First-principles data

PtNiCu2 in Cm, no. 8 by EAM (force field) => bulk modulus 175 GPa
Sn2SiGeO8 in Pmmm, no. 47 by SevenNet-0 (machine-learned potential) => elastic Debye temperature 619.7 K
WMoTe2S2, two-dimensional (2D) nanosheet by rSCAN (remark: doubtful: it includes the strain energy of another functional's geometry) => energy of mixing from WMoTe4 and WMoS4 as such sheets -73.81 meV/atom
NaLiBa6N2 in P-6m2, no. 187, neutral barium self-interstitial, 30-atom supercell, elemental reference states by PBEsol => formation energy 1.0 eV
AuAg in R-3m by PBEsol => density of states within about 0.4 eV of the Fermi level 0.278 states/eV per atom
Ga2AlSbAs2(100) slab in Imm2, no. 44, 8.3 Å thick film by HSE06 => calculated smallest direct gap 1.503 eV
Ca3S2Se(11-20) slab in P-6m2, no. 187, 6.0 Å thick film by r2SCAN => surface energy 0.9 J/m²
GeSiO4(110) slab in I4_1md, no. 109, 6.5 Å thick film by RPBE => electron affinity 5.8 eV
In2Si25C27 in R3m, far pair by SevenNet-l3i5 (machine-learned potential) => interaction energy of the pair (negative for attraction) -0.171 eV
BiSbSeTe2 in C2/m, sheet, 2 layers by PBE0@PBE => electron affinity 4.1 eV
HfTaNb4N6 in Pm, no. 6, phosphorus substitutional on nitrogen (next to 1 Hf, 3 Nb and 2 Ta), substitution level 1/12 by PBE => density of states within about 0.4 eV of the Fermi level 0.306 states/eV per atom
Na2MnCl4(010) slab in Pbam, no. 55, 5.9 Å thick film by revPBE (remark: doubtful: it includes the strain energy of another functional's geometry) => surface energy 0.2 J/m²
RbLiO in P6_3/mmc, no. 194 by MACE-MPA-0 (machine-learned potential) => volume 16 Å³ per atom; vs lab value: RbLiO (Pnma): volume = 17.11 Å³/atom (diffraction)
BaH2(010) slab in Pnma, no. 62, 4.1 Å thick film by optB88-vdW (remark: doubtful: it includes the strain energy of another functional's geometry) => surface energy 0.6 J/m²
zircon-type ScAsO4 in I41/amd by r2SCAN => volume 12 Å³ per atom
Pt4Tl2P3I3 in P3m1, no. 156 by PET-OMAD-S (machine-learned potential) => shear modulus (Hill average) 20.40 GPa, Young's modulus (Hill average) 52.98 GPa, elastic constant C11 87.11 GPa, elastic constant C12 37.91 GPa, elastic constant C13 28.45 GPa, elastic constant C33 49.90 GPa